Computed values

compound	symmetry	system	method	cell volume per atom [Å³ per atom]	measured
rhombohedral InGaMgO4	R3m, #160	-	optB88-vdW	12.2	-
monoclinic Na2LaInSe4	P2/m, #10	-	r2SCAN	26.3	-
rhombohedral TiWCSi	R3m, #160	-	PBEsol	12.8	-
trigonal Ba3Au2Hg2Sb4	P-3m1, #164	-	PET-OMAD-S (machine-learned potential)	30.6	-
C12H9NOS2	P21/c	-	LDA	9.7	volume = 11.04 Å³/atom (100 K, diffraction)
tetragonal SrMg4Ge3	P4/mmm, #123	-	MS-PBEl	23.1	-
Na2Zn2AsP	P-4m2	-	SCAN0	19.2	-
Ge6SSe4Te	Cm	at 4.5 GPa	PBEsol	20.5	-
ZnHg4S5	P3m1	-	PBEsol	24.2	-
triclinic Cd3P2O8	P-1, #2	-	MACE-MPA-0 (machine-learned potential)	14.0	Cd3P2O8 (Cmce): volume = 12.59 Å³/atom (diffraction)
hexagonal W3VS8	P-6m2, #187	-	rev-vdW-DF2	17.7	-
orthorhombic LaSc3O6	Imm2, #44	-0.5% biaxial strain in the (010) plane	PBEsol	12.3	-